| crystal | space group | observed | theory | remark | result |
|---|---|---|---|---|---|
| layered perovskite Ti2La2O7 | P21 | a = 7.81, b = 5.55, c = 13.02 Å (X-ray diffraction, on the paper's own axes) | PBE | - | length of lattice vector a 7.786 Å; b lattice parameter 5.612 Å; cell length c 13.262 Å; crystallographic angle β 98.49 degrees |
| calcite-type CdCO3 | - | - | vdW-DF-cx | - | calculated direct band gap 3.78 eV |
| CaMgSi (calcium magnesium silicide) | Pnma | - | r2SCAN0 | - | E_form -0.5 eV atom⁻¹ |
| B20 CoSi | P213 | a = 4.45 Å (cP8) | rev-vdW-DF2 | - | length of lattice vector a 4.419 Å |
| 1T-ZrS2 | P-3m1 | refractive index = 1.74 (along c) | revPBE | it relaxed far from the starting structure; of the electrons alone, at long wavelengths | index of refraction 2.42; birefringence 1.27 |
| Sc3CrO6 | R-3 | - | MS2 | without LO-TO splitting | highest phonon wavenumber at q = 0 (without LO–TO splitting) 696 1/cm |
| YVO4 | I41/amd | - | r2SCAN | the highest of several in any direction | ω_LO(q → 0) 968 1/cm |
| C15 Laves phase Ir2Ce | - | a = 7.571 Å (C15 Cu2Mg type) | revTPSS | - | length of lattice vector a 7.529 Å |
| zinc-blende BeSe | F-43m | a = 5.139 Å (sphalerite, 298 K) | PBE+D3 | - | length of lattice vector a 5.109 Å |
| TlPbI3 (thallium lead iodide) | Cmcm | volume = 40.81 Å³/atom (diffraction) | revPBE | - | V/N 47 Å³ per atom |
| BaEu2ZnO5 (barium europium zinc oxide) | Pnma | - | HSE06+D3 | - | calculated direct band gap 3.21 eV |
| O3-VLiO2 | - | - | optB88-vdW | in its own antiferromagnetic order | net magnetization 0.0 μ_B/atom |
| intermetallic GdAg2 | I4/mmm | - | PBE+D3 | - | E_form -0.3 eV atom⁻¹ |
| Pd2MnSn | Fm-3m | a = 6.38 Å (L21, 298 K) | r2SCAN | - | length of lattice vector a 6.403 Å |
| NaV2O5 (sodium vanadium oxide) | Pmmn | static permittivity = 15 (single crystal, along b, far-infrared interference fringes at 1.2 THz) | r2SCAN+D3, with PBEsol+U's ε∞ | - | total (electronic + ionic) dielectric constant 13 |
| Cs2In2Te6O16 | P-1 | - | revTPSS | - | length of lattice vector a 5.840 Å; b lattice parameter 7.962 Å; cell length c 11.253 Å; unit-cell parameter α 77.93 degrees; crystallographic angle β 89.76 degrees; angle between the a and b axes 72.00 degrees |